First-principles data

Formula; Symmetry; Case; Theory; Remark; Result; lab value
C3H3N7O3; P-1, triclinic; -; rVV10; -; cell volume per atom 10.7 Å³/atom; volume 10.86 Å³/atom (150 K, diffraction)
MgZnSe2; Pmc2_1, orthorhombic; -; r²SCAN; -; calculated Eg (direct) 2.514 eV; -
LaNi4Co; Cmmm, orthorhombic; -; v2-sregTM; -; "mean density of states in a window of roughly ±0.2 eV centred on EF 0.798 states/eV per atom; spin polarization near the Fermi level -56.11 %; largest on-site spin moment 1.612 μB"; -
HfMn3Ga8; P3m1, trigonal; at a pressure of 1.5 GPa; r²SCAN; -; net magnetic moment μ 0.92 μB/atom; -
MgAsP; C222, orthorhombic; applied [001]–[010] shear of +0.75%; HSE06; -; "lowest photon energy hν with α ≥ 10 μm⁻¹ 2.812 eV; spectral reflectance at 589 nm 28.33 %; refractive index n (λ = 589 nm) 3.273; k at 589 nm 0.088; refractive index n (λ = 193 nm) 1.948; k at 193 nm 2.338"; -
NbRu2In; Fm-3m, cubic; -; vdW-DF-cx; -; "mean density of states in a window of roughly ±0.2 eV centred on EF 0.112 states/eV per atom; VRH shear modulus G 105.5 GPa; modulus of elasticity (Hill average) 274.5 GPa; elastic constant C11 357.9 GPa; elastic constant C12 165.3 GPa; elastic constant C44 112.2 GPa"; -
NaCl-type indium(III) phosphide; -; -; HSE06; -; "mean density of states in a window of roughly ±0.2 eV centred on EF 0.444 states/eV per atom; average electron speed at the Fermi level 7.550 10⁵ m/s"; -
InAl3PAs3; P3m1, trigonal; -; GFN1-xTB (tight binding); -; cell volume per atom 22.6 Å³/atom; -
VGa2; P6_222, hexagonal; -; MACE-MPA-0 (machine-learned potential); doubtful: the cell is unstable against strain in DFT; B0 123 GPa; -
Al4W5; P-3m1, trigonal; -; LDA (VWN); -; calculated Eg 0.00 eV; -
CuNi3Sn3; Cm, monoclinic; -; PBEsol; -; formation enthalpy -0.14 eV per atom; -
ilmenite-type ZnGeO3; R-3; -; revTPSS; -; directional harmonic mean hole mass ⟨1/mh*⟩⁻¹ 2.155 mₑ; -
Pt2Ge2TeSe; P21; +2% uniaxial strain along [010]; PET-OMAD-S (machine-learned potential); -; cell volume per atom 19.6 Å³/atom; -
Co2SeS; P-3m1, trigonal; -; SOGGA; -; mean density of states in a window of roughly ±0.4 eV centred on EF 0.975 states/eV per atom; -
Ni2CuAl4; R-3m, rhombohedral; -; MACE-MPA-0 (machine-learned potential); -; formation enthalpy -0.49 eV per atom; -
Ni6Au2SnPb11; Pm, monoclinic; -; AM05; doubtful: it includes the strain energy of another functional's geometry; formation enthalpy 0.04 eV per atom; -
ZrTa4; Fmmm, orthorhombic; -; EAM (force field); -; lowest zone-centre optic mode frequency (negative when imaginary) 42.19 cm-1; -
Mn4N (tetramanganese nitride); Pm-3m, cubic; +3% (110) biaxial strain; PBEsol; doubtful: the run may have ended in a false, metastable or unconverged electronic or spin state; net magnetic moment μ 0.26 μB/atom; unstrained Mn4N (ε, Pm-3m): saturation moment per atom 0.228 μB (77 K, magnetic measurement)
monoclinic AlNbO4; C2/m; +1.5% uniaxial strain along [010], other dimensions held; r2SCAN+D3(BJ); doubtful; effective mass of electrons 1.35 mₑ; -
Hf3ZrO8; I-42m; -2% biaxial strain in the (001) plane; LDA; doubtful; directional harmonic mean hole mass ⟨1/mh*⟩⁻¹ 1.174 mₑ; -
Fe5InAl4; P4/mmm; -; LDA; -; calculated Eg 0.00 eV; -
Cs2Cu2ZrTe4; C222, orthorhombic; -0.75% (001) biaxial strain; HSE06; -; "calculated Eg (direct) 2.403 eV; strain energy per atom 0.774 meV/atom; mean biaxial stress (tension positive) -0.343 GPa"; -
Mg6Si2NF; Fm-3m; -0.8% biaxial strain in the (111) plane; LDA; -; "strain energy per atom 1.049 meV/atom; mean biaxial stress (tension positive) -1.328 GPa"; -
Cu3AsS3Se; Cm, monoclinic; -; r²SCAN; -; cell volume per atom 18.9 Å³/atom; -
6H-carborundum; -; initial symmetry P63mc; PBEsol; -; static dielectric constant ε0 10.6; static permittivity 9.8 (6H, 300 K)
Pb2CdSnTe4; P2/m, monoclinic; -; N12; -; cell volume per atom 31.7 Å³/atom; -
Sr4Zr3O10; I4/mmm, tetragonal; -; r²SCAN; -; cell volume per atom 14.8 Å³/atom; -
Cs2NaTiCl6; Fm-3m, cubic; at a pressure of 6 GPa; r²SCAN; -; "cell parameter a 9.859 angstrom; density 3.808 g/cm³; average nearest-neighbour interatomic distance 2.613 angstrom; min. Ti–1NN distance 2.372 angstrom; longest Ti–neighbour distance in the first coordination sphere 2.372 angstrom; (V − V0)/V0 -14.88 %"; Cs2NaTiCl6 (Fm-3m) at ambient pressure: a = 10.394 Å (X-ray powder diffraction)
USb2 (uranium diantimonide); Pnma, orthorhombic; -; r²SCAN; -; net magnetic moment μ 0.76 μB/atom; -
AmOCl; P4/nmm; +0.75% uniaxial strain along [110]; r²SCAN; doubtful; "mean density of states in a window of roughly ±0.2 eV centred on EF 0.678 states/eV per atom; spin polarization near the Fermi level 100 %"; -
K2PdS2; Immm, orthorhombic; -; PBEsol; -; B0 37 GPa; -
In4HgTe3; P2/c, monoclinic; -; HSE06; doubtful: it includes the strain energy of another functional's geometry; formation enthalpy -0.27 eV per atom; -